According to PBEsol, at 300 K with vibrations, YRuSi3 (I4mm) has a V(300 K) from PBEsol including phonons of 16.85 Å^3/atom.
According to PBEsol, at 300 K with vibrations, Ti3SiC2 (P63/mmc) has a V(300 K) from PBEsol including phonons of 11.86 Å^3/atom. Experimentally, it has a volume of 12.06 Å³/atom (diffraction).
At the PBEsol, at 300 K with vibrations level, BSZr₂ MAX phase shows a V(300 K) from PBEsol including phonons of 16.12 Å^3/atom.
At the PBEsol, at 300 K with vibrations level, cobalt nickel beryllium boride (Co₂Ni₂BeB₄) (Immm, orthorhombic) shows a V(300 K) from PBEsol including phonons of 8.11 Å^3/atom.
At the PBEsol, at 300 K with vibrations level, AlGe₃Si₆ (Imm2, orthorhombic) shows a V(300 K) from PBEsol including phonons of 21.33 Å^3/atom.
At the PBEsol, at 300 K with vibrations level, yttrium zirconium antimonide (YZrSb) (I4/mmm, tetragonal) shows a V(300 K) from PBEsol including phonons of 24.56 Å^3/atom.
According to PBEsol, at 300 K with vibrations, sodium zirconium niobium nitride (NaZr₂NbN₄) (Cmmm, orthorhombic) has a V(300 K) from PBEsol including phonons of 11.61 Å^3/atom.
At the PBEsol, at 300 K with vibrations level, yttrium gold silicide (YAu₂Si₂) (I4/mmm, tetragonal) shows a V(300 K) from PBEsol including phonons of 18.24 Å^3/atom.
At the PBEsol, at 300 K with vibrations level, zirconium antimonide (Zr₄Sb₃) (I4̄3d, cubic) shows a V(300 K) from PBEsol including phonons of 22.48 Å^3/atom.
At the PBEsol, at 300 K with vibrations level, the Tb-Tl compound TbTl (P4/mmm, tetragonal) shows a V(300 K) from PBEsol including phonons of 26.40 Å^3/atom. Experiment gives TbTl (Pm-3m) a volume of 26.58 Å³/atom (diffraction).
At the PBEsol, at 300 K with vibrations level, U2NiGa6 (Fm-3m) shows a V(300 K) from PBEsol including phonons of 17.47 Å^3/atom.
At the PBEsol, at 300 K with vibrations level, BeB2C2 (P63/mmc) shows a V(300 K) from PBEsol including phonons of 7.83 Å^3/atom.